| Crystal | Symmetry | Functional | Volume [Å³/atom] | experiment |
|---|---|---|---|---|
| Cu3(PO4)2 | P2_1/c, No. 14 | r²SCAN | 10.5 | Cu3(PO4)2 (P-1): volume 10.82 Å³/atom (diffraction) |
| Li2ErYSe4 | P2/m | r²SCAN | 22.9 | - |
| Hf2Ta4C3P3 | C2/c, No. 15 | r²SCAN | 13.9 | - |
| CsRbIn2I6 | R3, No. 146 | r2SCAN+rVV10 | 44.2 | - |
| Pt12InSn3 | P4/mmm | r²SCAN | 16.3 | - |
| Hf3Mo2Ga3 | P6_3/mcm, No. 193 | r²SCAN | 17.5 | - |
| PdP2O7 | P21/c | r²SCAN | 12.1 | - |
| FeCo3Ir4 | I4/mmm, No. 139 | r²SCAN | 12.8 | - |
| Rb2SmTbO4 | P2/m, No. 10 | r²SCAN | 17.7 | - |
| HfTiNb6 | Cmmm | r²SCAN | 18.3 | - |
| Y6SiSe5 | C2/m, No. 12 | r²SCAN | 24.2 | - |
| PbHClF2 | P21/m | r²SCAN | 15.5 | - |
| Na10EuSn12 | I-43m | r²SCAN | 30.8 | volume 30.70 Å³/atom (diffraction) |
| CrMn3Co4 | I4/mmm, No. 139 | r²SCAN | 11.9 | - |
| Rb6ZnO4 | P6_3mc, No. 186 | r²SCAN | 21.2 | - |
| Pr5Si3N9 | Cmce, No. 64 | r²SCAN | 14.1 | volume 13.71 Å³/atom (293 K, diffraction) |